Calculated properties

Na2Ta4O11 (R-3c)
functional: r2SCAN+D4
lattice constant a: 6.203 Å
lattice constant c: 36.621 Å
experimental value: a = 6.208, c = 36.659 Å (hexagonal)

IrS2 (Pnma)
functional: BLYP
lattice constant a: 20.564 Å
lattice constant b: 3.666 Å
lattice constant c: 5.810 Å
experimental value: a = 19.791, b = 3.567, c = 5.624 Å (diffraction, on the paper's own axes)

CrCs2O4 (Pnma, orthorhombic)
functional: HSE06+D3
lattice constant a: 8.343 Å
lattice constant b: 6.229 Å
lattice constant c: 11.098 Å
experimental value: a = 8.363, b = 6.226, c = 11.135 Å (diffraction, on the paper's own axes)

CrOCl (Pmmn, orthorhombic)
functional: vdW-DF2
lattice constant a: 3.269 Å
lattice constant b: 3.935 Å
lattice constant c: 7.928 Å
experimental value: a = 3.179 Å (on the paper's own axes)

beta-Ge3N4
functional: r2SCANh
lattice constant a: 8.021 Å
lattice constant c: 3.072 Å
experimental value: a = 8.038, c = 3.074 Å (β)

Cr2MgO4 (Fd-3m, cubic)
functional: SCAN
lattice constant a: 8.314 Å
experimental value: a = 8.333 Å (picrochromite, spinel, 299 K, X-ray diffraction)

Pd2Si (P-62m)
functional: rev-vdW-DF2
lattice constant a: 6.489 Å
lattice constant c: 3.514 Å
experimental value: a = 6.49, c = 3.45 Å (C22 type)

BiRbGeS4 (P21/c, monoclinic)
functional: PBE0
lattice constant a: 6.700 Å
lattice constant b: 7.000 Å
lattice constant c: 18.227 Å
cell angle β: 107.85 degrees

Na2SiO3 (Cmc21, orthorhombic)
functional: PBE
lattice constant a: 10.632 Å
lattice constant b: 6.159 Å
lattice constant c: 4.878 Å
experimental value: a = 10.43, b = 6.02, c = 4.81 Å (diffraction, on the paper's own axes)

iridarsenite (IrAs2)
functional: B3LYP
lattice constant a: 6.167 Å
lattice constant b: 6.168 Å
lattice constant c: 6.258 Å
cell angle β: 112.69 degrees
experimental value: a = 6.055, b = 6.072, c = 6.159 Å (powder, on the paper's own axes)

c-Hf3N4
functional: r2SCAN+D4
lattice constant a: 6.692 Å
experimental value: a = 6.701 Å (powder X-ray diffraction)

TaCl5 (C2/m, monoclinic)
functional: RPBE
remark: it relaxed far from the starting structure
lattice constant a: 21.537 Å
lattice constant b: 19.864 Å
lattice constant c: 7.145 Å
cell angle β: 91.56 degrees

BaCuTeF (P4/nmm)
functional: r2SCAN+D3
lattice constant a: 4.400 Å
lattice constant c: 9.321 Å
experimental value: a = 4.43, c = 9.371 Å (cell quoted from ICSD entry 245624)

α-V2O5
functional: PBE0
lattice constant a: 3.547 Å
lattice constant b: 11.306 Å
lattice constant c: 4.812 Å
experimental value: a = 3.562 Å (12 K, X-ray powder diffraction, on the paper's own axes)

Pb2NbO2(SeO3)2Cl (P21)
functional: LDA
lattice constant a: 8.310 Å
lattice constant b: 5.345 Å
lattice constant c: 10.514 Å
cell angle β: 111.27 degrees

trirutile CoSb2O6
functional: PBE+U
lattice constant a: 4.738 Å
lattice constant c: 9.442 Å
experimental value: a = 4.64, c = 9.25 Å (trirutile)

α-NbO2 (I41/a)
functional: vdW-DF2
lattice constant a: 13.991 Å
lattice constant c: 6.158 Å
experimental value: a = 13.7, c = 5.987 Å (low-temperature tetragonal, 298 K)

EuB6 (Pm-3m, cubic)
functional: r²SCAN
lattice constant a: 4.149 Å
experimental value: a = 4.18 Å (CaB6 type)

CsCl-type CsBr (Pm-3m, cubic)
functional: revTPSS
lattice constant a: 4.329 Å
experimental value: a = 4.28 Å (CsCl type)

pyrite-type MnSe2
functional: vdW-DF2
lattice constant a: 6.588 Å
experimental value: a = 6.417 Å (pyrite)

tetragonal Nb5Ge3
functional: RPBE
lattice constant a: 10.272 Å
lattice constant c: 5.195 Å
experimental value: a = 10.148, c = 5.152 Å (α, Mo5Si3 type)

CuSO4 (Pnma)
functional: r²SCAN
lattice constant a: 8.379 Å
lattice constant b: 6.665 Å
lattice constant c: 4.879 Å
experimental value: a = 8.409, b = 6.709, c = 4.833 Å (diffraction, on the paper's own axes)

hcp Ru (P63/mmc)
functional: revTPSS
lattice constant a: 2.694 Å
lattice constant c: 4.254 Å
experimental value: a = 2.699, c = 4.273 Å (hcp)

stephanite (Ag5SbS4)
functional: PBE
lattice constant a: 7.736 Å
lattice constant b: 12.530 Å
lattice constant c: 9.206 Å
experimental value: a = 7.833, b = 12.458, c = 8.527 Å (diffraction, on the paper's own axes)

antifluorite K2O
functional: PBE
lattice constant a: 6.468 Å
experimental value: a = 6.44 Å (fluorite, X-ray diffraction)

rocksalt GdAs
functional: vdW-DF2
lattice constant a: 6.058 Å
experimental value: a = 5.862 Å (298 K)

B11 TiAg (P4/nmm)
functional: LAK
lattice constant a: 2.948 Å
lattice constant c: 8.464 Å
experimental value: a = 4.11 Å (tP4)

hexagonal Mn3Ge
functional: r²SCAN
lattice constant a: 5.350 Å
lattice constant c: 4.410 Å
experimental value: a = 5.347 Å (D0_19, composition Mn3.4Ge)

L12 Rh3Nb
functional: vdW-DF2
lattice constant a: 3.993 Å
experimental value: a = 3.865 Å (L1_2)

CeCo3B2 (P6/mmm)
functional: PBE
lattice constant a: 5.037 Å
lattice constant c: 3.017 Å
experimental value: a = 5.058 Å (298 K)

Cs3Sb2Br9 (P-3m1, trigonal)
functional: vdW-DF2
lattice constant a: 8.104 Å
lattice constant c: 10.027 Å
experimental value: a = 7.93, c = 9.716 Å (diffraction)

β-Nb3Br8
functional: PBE0
lattice constant a: 7.100 Å
lattice constant c: 43.844 Å
experimental value: a = 7.08, c = 38.975 Å (β)